First-principles data

Mo₃WS₈ [P6̄m2, No. 187] by GFN1-xTB (tight binding) (remark: doubtful: it relaxed to a cell whose proportions differ from the given one's by over 8%) → harmonic average of the effective mass of holes over crystal directions 0.862 m₀, Voigt–Reuss–Hill shear modulus 27.15 GPa, modulus of elasticity (Hill average) 70.10 GPa, C11 163.1 GPa, C12 41.52 GPa
CuPt₂Fe [Pmmm, No. 47], uniaxial strain ∥ [010]: +2% by DFT (PBEsol) → longest Fe–X distance (X = first-shell neighbor) 2.768 Å, average transverse strain -0.733 %
CoMo₂ [Fm3̄m, No. 225], P = 3 GPa by SevenNet-0 (machine-learned potential) → volume 15.4 Å^3/atom
MoW [Cmmm, No. 65], uniaxial strain ∥ [001]: -0.8% by DFT (PBE) → electronic density of states near the Fermi level (within about 0.2 eV) 0.544 states/eV per atom, mean Fermi velocity ⟨vF⟩ 7.611 10⁵ m/s, strain-induced change in total energy 1.033 meV per atom, uniaxial stress (+ tensile, − compressive) -2.702 GPa
tantalum pentoxide (Ta₂O₅) [Cmmm, No. 65], (001)-plane biaxial strain: +1.6%, cell clamped out of plane by DFT (PBEsol) (remark: without LO-TO splitting) → highest optical phonon frequency at Γ 779 cm-1
TiZrSi₄ [F222, No. 22], (001) in-plane biaxial strain of +2.4% by DFT (PBE) → volume 16.1 Å^3/atom
Rh₂Sr [Fd3̄m, No. 227] by DFT (PBEsol) → electronic density of states near the Fermi level (within about 0.2 eV) 1.137 states/eV per atom
TiHfN₂ [P6̄m2, No. 187], shear strain of +2.25% between the [112̄0] and [11̄00] directions by rSCAN → electronic density of states near the Fermi level (within about 0.2 eV) 0.275 states/eV per atom, strain-induced change in total energy 3.164 meV per atom, τ 4.329 GPa
Pb₅Si₃C₂ [Cm, No. 8] by DFT (PBE) → formation energy per atom 0.46 eV/atom
4H-germanium [P6₃/mmc, No. 194] by DFT (r2SCAN) → ΘD (elastic) 374.6 K; vs measured: Ge (Fd-3m): Debye temperature 362 K (below 4 K)
NaAlTe2 [I4/mcm], +3% uniaxial strain along [100] by PBE+D4 → volume 28.0 Å^3/atom
Ge₃C [Cm, No. 8] by DFT (PBE) → theoretical energy band gap 0.00 eV
B5P3As2 [R3m], +1.5% uniaxial strain along [0001] by GFN1-xTB (tight binding) → volume 12.5 Å^3/atom
WMo2N3 [P-6m2], -2% uniaxial strain along [0001] by DFT (PBEsol) → lattice constant a 2.842 Å, c lattice constant 16.70 Å, density ρ 11.87 g/cm^3, ⟨dNN⟩ 2.146 Å, d_min(Mo–first shell) 2.140 Å, longest Mo–X distance (X = first-shell neighbor) 2.165 Å
Pb₂LiRbCl₆ [P4/mmm, No. 123], in the unit cell of CsLiPb₂Cl₆ by HSE06@PBE → theoretical energy band gap 2.11 eV
indium monoselenide (InSe) [P6₃mc, No. 186] by DFT (PBEsol) → theoretical energy band gap 0.00 eV; vs measured: InSe (phase not stated): band gap 1.2 eV
Ni₄LuP₂ [P4₂/mnm, No. 136] by DFT (r2SCAN) → electronic density of states near the Fermi level (within about 0.4 eV) 0.659 states/eV per atom
KInCu2O4 [Amm2] by DFT (PBEsol) → density ρ 5.563 g/cm^3, ⟨dNN⟩ 1.972 Å, lattice constant a 3.831 Å, lattice parameter b 3.369 Å, c lattice constant 15.96 Å, avg. 1NN shell distance (In site) 2.047 Å
Ga₅P₂As₂Sb [R3m, No. 160] by revPBE (remark: doubtful: it includes the strain energy of another functional's geometry) → formation energy per atom -0.28 eV/atom
hcp Zn [P63/mmc] by DFT (PBEsol) → volume 14.1 Å^3/atom; vs measured: volume 15.21 Å³/atom (diffraction)
CoFePt2Ni4 [Pmmm] by PET-OMat-S (machine-learned potential) → wavenumber of the lowest-lying optical phonon at the Brillouin zone centre (negative if imaginary) 96.44 cm-1
TlScSSe [R3m] by DFT (PBEsol) → harmonic average of the effective mass of holes over crystal directions 0.253 m₀
L12 TaIr3 [Pm-3m] by SevenNet-l3i5 (machine-learned potential) → speed of sound (longitudinal, polycrystalline) 4.848 km s⁻¹, aggregate shear-wave velocity VS 2.346 km s⁻¹, ΘD (elastic) 317.2 K
Fe₉Ca₂Sr₂O₁₇ [C2, No. 5] by DFT (r2SCAN) → magnetic moment 0.47 μ_B/atom
Cd₂Mg₂Se₃Te [P3m1, No. 156] by DFT (r2SCAN) → harmonic average of the effective mass of holes over crystal directions 0.488 m₀, Voigt–Reuss–Hill shear modulus 15.06 GPa, modulus of elasticity (Hill average) 40.80 GPa, C11 67.83 GPa, C12 38.62 GPa
Ga₂In₃N₅ [R3̄m, No. 166], in the unit cell of Sc₃Ga₂N₅ by DFT (LDA) → theoretical energy band gap 0.31 eV
In₅Cu₃ [Pm, No. 6], (001) in-plane biaxial strain of -1.5% by DFT (PBE) → theoretical energy band gap 0.00 eV
SiV₂MoO₁₀, nanosheet, uniaxially strained in-plane by +3%, normal to a shortest lattice vector by DFT (PBEsol) → IP 8.22 eV
platinum diselenide (PtSe₂), nanosheet, +1% in-plane uniaxial strain perpendicular to the shortest lattice vector, other dimensions fixed by DFT (r2SCAN) (remark: doubtful) → electron band mass 0.31 m₀
AlGaB₂N₄ [P3m1, No. 156] by DFT (r2SCAN) → electron band mass 0.47 m₀
β-HGaO2 [Pmn21] by DFT (PBE) → lattice constant a 3.004 Å, lattice parameter b 4.393 Å, c lattice constant 4.995 Å, density ρ 5.175 g/cm^3, ⟨dNN⟩ 1.394 Å, d_min(Ga–any atom) 1.964 Å; vs measured: HGaO2 (orthorhombic, Pnma): density 5.2 g/cm³
tin disulfide (SnS₂), nanosheet, biaxial strain ε∥ = +4.5% by rSCAN → electron affinity (EA) 5.43 eV